First-principles data

We ran DFT-PBE on neutral P on the Sb site in trigonal Al6PAs4Sb in P3m1 (cell size N_atoms = 48) and found that its average outward relaxation of the first-neighbor shell around the defect is -0.196 angstrom and its largest displacement of a host atom is 0.214 angstrom.

When Te substituting for S in monoclinic Pd2Se3S in P2_1 (1/4 substitution) is calculated with SCAN (remark: doubtful), the average DOS within approximately ±0.4 eV of the Fermi level is 0.271 states/eV per atom.

Measurements on Mo0.5W0.5S2 (R3m) find an optical gap of 1.87 eV (nanostructure, 1 layer, 295 K, reflectance contrast). We ran GFN1-xTB (tight binding) on a neutral F interstitial in WMoS4 in R3m (24-atom cell) (remark: doubtful: it relaxed to a cell whose proportions differ from the given one's by over 8%) and found that its calculated largest gap near EF is 1.169 eV and its calculated occupied-unoccupied gap is 0.000 eV.

We ran DFT-PBE on AuAlSn2 in P-3m1 (remark: doubtful) and found that its average electron speed at the Fermi level is 7.561 10⁵ m/s.

We ran MACE-MPA-0 (machine-learned potential) on Ge substituting for Al in orthorhombic Ga2AlN3 in Cmc2_1 (1/4 substitution) and found that its substitution energy E_sub is 3.0 eV.

Measurements on undoped HfO2 (monoclinic, P21/c) find a band gap of 5.7 eV. We ran DFT-PBEsol on Zr substituting for Hf in ferroelectric orthorhombic HfO2 (1/8 substitution) and found that its calculated largest gap near EF is 4.177 eV and its calculated occupied-unoccupied gap is 4.177 eV.

We ran DFT-PBE on orthorhombic YHfCoNi in Pmc2_1 and found that its calculated bandgap is 0.0 eV.

We ran DFT-PBEsol on a (001)-oriented surface of FeB-type TiSi (9.9 Å thick film) and found that its E_surf is 2.7 J/m2.

When a (010)-oriented surface of orthorhombic TiVO4 in Cmmm (6.4 Å thick film) is calculated with DFT (LDA), the E_surf is 0.6 J/m2.

When the neutral Pt vacancy (next to 3 S and 3 Te) in trigonal Pt2SSe2Te in P3m1 (relative to the pure elements, supercell of 24 atoms) is calculated with optB88-vdW, the formation enthalpy is 2.5 eV.

We ran DFT (r2SCAN) on neutral Nb on the W site in orthorhombic NbWSi4 in Cmmm (relative to the pure elements, supercell of 36 atoms) (remark: doubtful: it includes the strain energy of another functional's geometry) and found that its formation enthalpy is -0.3 eV.

When B3 AlP is calculated with DFT (r2SCAN), the mean atomic volume is 21 A^3/atom.

We ran PET-MAD-S 1.6+D3(BJ) (machine-learned potential) on a (10-10)-oriented surface of delafossite CuInO2 (5.8 Å thick film) and found that its E_surf is 1.7 J/m2.

We ran DFT-PBEsol on Ti substituting for In (next to 4 Sb) in orthorhombic In2Al2AsSb3 in Pmm2 (Ti doping level: 12.5%) and found that its total magnetic moment per cell is 0.997 μ_B and its largest single-site spin moment (m_max) is 0.801 μ_B.

When a (100)-oriented surface of body-centered tetragonal In (7.7 Å thick film) is calculated with DFT (r2SCAN), the mean nearest-neighbour distance is 3.194 angstrom, the separation of the film's two opposite outermost atomic planes is 5.543 angstrom and the closest atom–atom distance is 3.150 angstrom.

As measured, In2O3 (Ia-3) has an ionisation energy of 8.15 eV. When the (100) surface of In2O3 in Pbcn (8.0 Å film) is calculated with vdW-DF-C09, the ionization potential is 5.9 eV.

When TaSnS4 in P2/m is calculated with DFT (LDA), the mean atomic volume is 20 A^3/atom.

We ran DFT-PBEsol on a (11-20)-oriented surface of trigonal Sn3CGe2 in P3m1 (8.1 Å thick film) and found that its electron affinity χ is 4.3 eV.

When CoP in Pnma is calculated with DFT-PBEsol, the average DOS within approximately ±0.2 eV of the Fermi level is 0.512 states/eV per atom.

We ran DFT-PBEsol on a (010)-oriented surface of hexagonal Ti2SiGe in P-6m2 (7.0 Å thick film) and found that its average DOS within approximately ±0.2 eV of the Fermi level is 1.063 states/eV per atom.

We ran TPSS on Se substituting for Br in trigonal PtPBr in P3m1 (1/9 substitution) and found that its average DOS within approximately ±0.4 eV of the Fermi level is 0.252 states/eV per atom.

When B1 ZrN is calculated with r2SCAN+rVV10, the average DOS within approximately ±0.4 eV of the Fermi level is 0.324 states/eV per atom.

Measurements on KTaO3 (Pm-3m) find a volume of 12.69 Å³/atom (298 K, diffraction). We ran DFT-PBE on cubic KTaO3 and found that its mean atomic volume is 13 A^3/atom.

When a (10-10)-oriented surface of wurtzite SiC (H-passivated thin film, t = 13.3 Å) is calculated with HSE06@PBE, the electron affinity χ is 2.0 eV.

When Sb substituting for Ti in trigonal TiSi5C6 in P3m1 (1/4 substitution) is calculated with SCAN, the calculated largest gap near EF is 1.489 eV and the calculated occupied-unoccupied gap is 0.000 eV.

When a (100)-oriented surface of monoclinic Ge2Si in C2/m (H-passivated thin film, t = 5.9 Å) is calculated with DFT (r2SCAN), the nucleus-to-nucleus film thickness excluding hydrogen atoms is 3.920 angstrom and the minimum pair distance r_min (H atoms omitted) is 2.385 angstrom.

We ran DFT (LDA) on monoclinic MgZnCl4 in C2/m and found that its electron band mass is 0.43 m_0.

When the neutral Mo vacancy in tetragonal WMoGe2Si2 in P4mm (cell size N_atoms = 24) is calculated with LAK, the average DOS within approximately ±0.4 eV of the Fermi level is 0.176 states/eV per atom.

We ran DFT-PBEsol on C substituting for N (next to 6 Zr) in cubic HfZr3N4 in Pm-3m (1/16 substitution) and found that its cell parameter a is 4.546 angstrom, its mean dopant-site bond length (CN = 6) is 2.263 angstrom and its atomic volume change ΔΩ/Ω0 is 0.497 %.

When a sheet of 3R-NbSe2 (N = 3 layers) is calculated with PBE+D3(BJ), the average DOS within approximately ±0.2 eV of the Fermi level is 0.870 states/eV per atom.

We ran PET-OMat-S (machine-learned potential) on HfNiSi2 in Pmn21 and found that its Voigt–Reuss–Hill shear modulus is 55.03 GPa and its Young's modulus (Voigt–Reuss–Hill average) is 146.6 GPa.

When a sheet of rhombohedral GeBiInTe4 in R3m (thickness 1 layer) is calculated with DFT (r2SCAN) (remark: doubtful), the ionization potential is 5.2 eV.